First-principles data

With GGA-PBE, we obtain for CsCl-type ruthenium aluminide (at 12 GPa) a V/N of 13 Å³/atom. When RuAl (Pm-3m) at ambient pressure is measured, the volume is 13.39 Å³/atom (diffraction).
Calculations on monoclinic cesium bisulfate (-2.4% uniaxial strain along [100]) with GGA-PBEsol yield a V/N of 16 Å³/atom. In experiments on unstrained CsHSO4 (P21/c), the volume is 16.35 Å³/atom (diffraction).